| Formula | Space group | Case | Theory | Mean atomic volume [Å³ per atom] | experimental value |
|---|---|---|---|---|---|
| Ga$_{2}$BC$_{2}$ | I4/mmm, #139 | - | r²SCAN | 11 | - |
| Sn$_{2}$ZrBa$_{3}$O$_{9}$ | Cmmm, #65 | - | GGA-PBE | 15 | - |
| CaC2-type strontium acetylide | - | - | CHGNet 0.3.0 (machine-learned potential) | 19 | volume = 19.09 Å³/atom (diffraction) |
| W3MoS8 | Imm2 | - | PBE+D3(BJ) | 17 | - |
| AuITe₂ | Pmma | -2% biaxial strain in the (001) plane | SevenNet-l3i5 (machine-learned potential) | 32 | unstrained AuITe2 (Pmma): volume = 30.24 Å³/atom (diffraction) |
| carbon | R$\bar{3}$m, #166 | under biaxial strain of +0.8% in the (0001) plane | GFN1-xTB (tight binding) | 9 | unstrained C (Fd-3m): volume = 5.67 Å³/atom (313 K, diffraction) |
| AlSc$_{2}$Ga$_{3}$PN$_{5}$ | P3, #143 | under biaxial strain of +1.5% in the (11$\bar{2}$0) plane | MACE-MPA-0+D3(BJ) (machine-learned potential) | 13 | - |
| InAl$_{3}$AsBi$_{3}$ | Cm, #8 | under biaxial strain of +2.4% in the (001) plane | GGA-PBEsol | 31 | - |
| Ti$_{3}$La$_{2}$Li$_{2}$O$_{10}$ | I4/mmm, #139 | under 8 GPa pressure | GGA-PBEsol | 11 | - |
| Al$_{2}$ScLaO$_{6}$ | Imm2, #44 | - | r²SCAN | 10 | - |
| BaPbZr2O6 | Pmm2 | +3% uniaxial strain along [001] | vdW-DF | 16 | - |
| Sn$_{6}$PAs$_{3}$ | R$\bar{3}$m, #166 | under 1 GPa pressure | GGA-PBEsol | 29 | - |
| Hg$_{6}$S$_{2}$SeTe$_{3}$ | Cm, #8 | under biaxial strain of -2% in the (001) plane | Stillinger-Weber (force field) | 29 | - |
| NiPtGe$_{2}$ | Pmn2$_{1}$, #31 | under biaxial strain of +1% in the (001) plane | PET-OMat-S (machine-learned potential) | 16 | - |
| Hg$_{3}$Pb$_{5}$S$_{4}$Se$_{4}$ | R3m, #160 | - | GGA-PBE | 34 | - |
| Sn$_{2}$CSe$_{6}$ | C222, #21 | - | LDA | 32 | - |